First-principles data

Q: What does r2SCAN give for Nb4GaC2 [R-3m] (+2% uniaxial strain along [11-20], other dimensions held)?
A: The density of states N(E) averaged over approximately E_F ± 0.2 eV is 0.404 states/eV per atom, the elastic strain energy is 6.278 meV/atom and the tension-positive uniaxial stress is 6.856 GPa.

Task: estimate the r2SCAN result for TiMo3N4 [P2/m] (+4.5% biaxial strain in the (001) plane, other dimensions held).
Answer: density of states N(E) averaged over approximately E_F ± 0.2 eV 0.508 states/eV per atom, elastic strain energy 84.81 meV/atom and avg. in-plane stress (+ = tension) 27.62 GPa

Task: estimate the r2SCAN result for scandium arsenide [Pm-3m] (on the lattice of ScSb).
Answer: density of states N(E) averaged over approximately E_F ± 0.2 eV 0.618 states/eV per atom

Q: What does r2SCAN give for Sr2UCoO6 [Fm-3m] (remark: doubtful)?
A: The density of states N(E) averaged over approximately E_F ± 0.2 eV is 0.591 states/eV per atom and the spin polarization near the Fermi level is -86.60 %.

Q: What does PBEsol give for NiMo2Si2 [C2/m]?
A: The density of states N(E) averaged over approximately E_F ± 0.2 eV is 0.528 states/eV per atom.

Q: What does rVV10 give for Ti2WCr2Mo [C2/m]?
A: The density of states N(E) averaged over approximately E_F ± 0.2 eV is 0.568 states/eV per atom.

Task: estimate the PBEsol result for NiAgPd2In2 [P3m1] (+1% biaxial strain in the (11-20) plane).
Answer: density of states N(E) averaged over approximately E_F ± 0.2 eV 0.450 states/eV per atom, elastic strain energy 2.164 meV/atom and avg. in-plane stress (+ = tension) 2.091 GPa

Task: estimate the PBEsol result for sodium iron trifluoride [Cmcm].
Answer: density of states N(E) averaged over approximately E_F ± 0.2 eV 0.648 states/eV per atom, spin polarization near the Fermi level -100 % and highest spin moment of any atom 3.646 μ_B
Experiment gives NaFeF3 (Pnma) an ordered moment of 4.242 μB (for Fe, powder neutron diffraction).

Q: What does PBEsol give for TiNb4C4 [I4/m] (+2% uniaxial strain along [110])?
A: The density of states N(E) averaged over approximately E_F ± 0.2 eV is 0.496 states/eV per atom, the elastic strain energy is 5.850 meV/atom and the tension-positive uniaxial stress is 7.681 GPa.

Q: What does LDA give for L12 VPd3 (+3% uniaxial strain along [001])?
A: The density of states N(E) averaged over approximately E_F ± 0.2 eV is 1.216 states/eV per atom, the spin polarization near the Fermi level is 88.94 % and the highest spin moment of any atom is 1.239 μ_B.

Q: What does mBEEF give for Cr3Fe5 [Cmmm] (+1% biaxial strain in the (001) plane) (remark: doubtful)?
A: The density of states N(E) averaged over approximately E_F ± 0.2 eV is 0.824 states/eV per atom, the spin polarization near the Fermi level is -40.44 % and the highest spin moment of any atom is 2.396 μ_B.

Task: estimate the optPBE-vdW result for FeCoNi2 [I4/mmm] (+2.4% biaxial strain in the (001) plane).
Answer: density of states N(E) averaged over approximately E_F ± 0.2 eV 0.761 states/eV per atom, mean carrier speed at the Fermi energy 3.049 10⁵ m/s, spin polarization near the Fermi level -59.71 %, highest spin moment of any atom 2.758 μ_B, elastic strain energy 10.89 meV/atom and avg. in-plane stress (+ = tension) 6.119 GPa

Q: What does rev-vdW-DF2 give for arsenic monoselenide [F-43m] (at 4.5 GPa)?
A: The density of states N(E) averaged over approximately E_F ± 0.2 eV is 0.614 states/eV per atom, the mean carrier speed at the Fermi energy is 7.350 10⁵ m/s and the enthalpy relative to the Cmc21 phase is 485.9 meV/atom.

Q: What does WC give for CoNi2Pd [P4/mmm] (+2% biaxial strain in the (001) plane)?
A: The density of states N(E) averaged over approximately E_F ± 0.2 eV is 1.139 states/eV per atom, the mean carrier speed at the Fermi energy is 2.984 10⁵ m/s, the spin polarization near the Fermi level is -68.32 % and the highest spin moment of any atom is 1.882 μ_B.

Q: What does r2SCAN give for U2Fe2Ga [P4/mbm]?
A: The density of states N(E) averaged over approximately E_F ± 0.2 eV is 1.093 states/eV per atom.

Task: estimate the PBEsol result for TaWCo3Cu [R3m].
Answer: density of states N(E) averaged over approximately E_F ± 0.2 eV 1.346 states/eV per atom, spin polarization near the Fermi level 3.45 % and highest spin moment of any atom 0.139 μ_B

Task: estimate the PBEsol result for neptunium dihydride [Fm-3m] (+2.4% biaxial strain in the (001) plane, other dimensions held) (remark: not the ground state).
Answer: density of states N(E) averaged over approximately E_F ± 0.2 eV 1.601 states/eV per atom, mean carrier speed at the Fermi energy 1.260 10⁵ m/s, spin polarization near the Fermi level 77.14 %, highest spin moment of any atom 3.013 μ_B, elastic strain energy 6.914 meV/atom and avg. in-plane stress (+ = tension) 3.652 GPa

Q: What does mBEEF give for CuTi2Sb3 [P-4m2] (+3.6% shear strain between [100] and [001])?
A: The density of states N(E) averaged over approximately E_F ± 0.2 eV is 0.724 states/eV per atom.

Q: What does OFR2 give for CoPt2Ni5 [Cmmm]?
A: The density of states N(E) averaged over approximately E_F ± 0.2 eV is 1.257 states/eV per atom, the spin polarization near the Fermi level is -69.08 % and the highest spin moment of any atom is 1.817 μ_B.

Task: estimate the TM result for InYPo2 [R-3m].
Answer: density of states N(E) averaged over approximately E_F ± 0.2 eV 0.130 states/eV per atom

Q: What does PBEsol give for yttrium monoselenide [Pm-3m]?
A: The density of states N(E) averaged over approximately E_F ± 0.2 eV is 0.922 states/eV per atom and the mean carrier speed at the Fermi energy is 3.960 10⁵ m/s.

Task: estimate the r2SCAN result for HfPd2CoSi4 [Pm].
Answer: density of states N(E) averaged over approximately E_F ± 0.2 eV 0.336 states/eV per atom

Q: What does r2SCAN give for ZrNbGe2 [P-6m2] (at 5 GPa)?
A: The density of states N(E) averaged over approximately E_F ± 0.2 eV is 0.493 states/eV per atom and the mean carrier speed at the Fermi energy is 5.491 10⁵ m/s.

Task: estimate the WC result for Ni5Cu [P-6m2].
Answer: density of states N(E) averaged over approximately E_F ± 0.2 eV 1.683 states/eV per atom, spin polarization near the Fermi level -77.55 % and highest spin moment of any atom 0.667 μ_B